LiCuAl2 [P-3m1] was studied in DFT (r2SCAN), where its cell volume per atom equals 14.4 Å³ per atom.
Within r2SCAN+rVV10, GaHfS$_{4}$Cl [Pmmn] is found to have a cell volume per atom of 21.3 Å³ per atom.
D022-TiGa3 [I4/mmm] was studied in DFT (r2SCAN), where its cell volume per atom equals 15.4 Å³ per atom. As measured, TiGa3 (I4/mmm) has a volume of 15.67 Å³/atom (diffraction).
Within DFT (r2SCAN), Li$_{3}$CoNi$_{3}$Al$_{7}$ [R-3] is found to have a cell volume per atom of 12.3 Å³ per atom.
Nb$_{4}$BAs$_{3}$ [P-6m2] was studied in DFT (r2SCAN), where its cell volume per atom equals 16.6 Å³ per atom.
WAl$_{4}$ [Im-3m] was studied in DFT (r2SCAN), where its cell volume per atom equals 20.5 Å³ per atom.
RuPdAl$_{2}$ [Fm-3m] was studied in DFT (r2SCAN), where its cell volume per atom equals 13.5 Å³ per atom.
BaNi$_{2}$Ge$_{2}$ [Pnma] was studied in DFT (r2SCAN), where its cell volume per atom equals 20.5 Å³ per atom.
Within r2SCAN+rVV10, Th$_{3}$Pa$_{2}$Sb$_{4}$ [P6$_{3}$/mcm] is found to have a cell volume per atom of 27.7 Å³ per atom.
Within r2SCAN+rVV10, MgInCl$_{3}$ [R3m] is found to have a cell volume per atom of 24.2 Å³ per atom.
LuInF$_{6}$ [R-3] was studied in DFT (r2SCAN), where its cell volume per atom equals 17.7 Å³ per atom.
Within DFT (r2SCAN), Cr2AlB2 [Cmmm] is found to have a cell volume per atom of 9.4 Å³ per atom.
Within DFT (r2SCAN), SmBiV$_{2}$O$_{8}$ [I-4] is found to have a cell volume per atom of 12.6 Å³ per atom.
Within DFT (r2SCAN), Zr$_{2}$Ag$_{2}$Tl [I4/mmm] is found to have a cell volume per atom of 20.4 Å³ per atom.
Within DFT (r2SCAN), AgS$_{2}$ [Pnnm] is found to have a cell volume per atom of 20.1 Å³ per atom.
TaSbO$_{4}$ [P-1] was studied in DFT (r2SCAN), where its cell volume per atom equals 13.9 Å³ per atom. When TaSbO4 (Pnna) is measured, the volume is 13.37 Å³/atom (diffraction).